In$_{2}$Au$_{3}$As$_{5}$ (R3m)
functional: MACE-MPA-0 (machine-learned potential)
bulk modulus: 55 GPa

Au$_{2}$CdGeS$_{3}$Se (Cm)
functional: r²SCAN
hole mass (harmonic mean over directions): 0.454 m_e

HfSi$_{4}$C$_{5}$ (P3m1)
functional: SCAN+rVV10
electron effective mass: 0.92 electron masses

La6As2SbBi3 (C2/m)
functional: HISS
density of states within about 0.4 eV of the Fermi level: 0.085 states/eV per atom

Y$_{3}$N$_{2}$ (R$\bar{3}$m)
functional: HSE06+D3(BJ)
theoretical band gap: 0.00 eV

PbCd3Se3Te (Pmm2), +1.5% biaxial strain in the (010) plane
functional: r²SCAN
volume: 33.4 Å³ per atom

CsGeBr3 (Pnma)
functional: HSE06
remark: without LO-TO splitting
highest zone-center phonon: 209 cm⁻¹
measured: CsGeBr3 (R3m): highest zone-centre phonon 160 cm⁻¹ (powder, unpolarised Raman)

Na$_{2}$AuCuTe$_{2}$ (P$\bar{6}$m2)
functional: MACE-MPA-0 (machine-learned potential)
formation energy: -0.52 eV per atom

BaAuIn$_{3}$ (I4mm), biaxial ε$_{∥}$ = -2%, (110) plane
functional: HSE06
theoretical band gap: 0.00 eV

SnGe3S3Te (Pm)
functional: LDA
electron effective mass: 0.74 electron masses

Hf$_{2}$SSe$_{3}$ (C2/m)
functional: r2SCAN+D3(BJ)
hole mass (harmonic mean over directions): 0.284 m_e
shear modulus (Hill average): 24.53 GPa
Young's modulus (Hill average): 59.44 GPa
Poisson's ratio (Hill average): 0.211

Li$_{2}$CdSiTe$_{4}$ (I$\bar{4}$2m)
functional: LDA
lowest optical phonon at the zone centre (negative if imaginary): 35.53 cm⁻¹

Ta$_{6}$BSi$_{2}$ (P$\bar{6}$2m)
functional: LDA
remark: doubtful: it includes the strain energy of another functional's geometry
formation energy: -0.46 eV per atom

Pd3Si2 (P-3m1)
functional: PET-OMAD-S (machine-learned potential)
remark: without LO-TO splitting
highest zone-center phonon: 292 cm⁻¹

Ga$_{4}$NPSbAs (I$\bar{4}$)
functional: r²SCAN
electron effective mass: 0.08 electron masses

La$_{3}$BiS$_{3}$ (C2/m)
functional: HSE06
density: 5.033 g/cm³
mean distance to the nearest neighbour: 2.921 Å
lattice constant a: 15.36 Å
lattice constant b: 4.488 Å
lattice constant c: 15.05 Å
β of the conventional cell: 113.3 °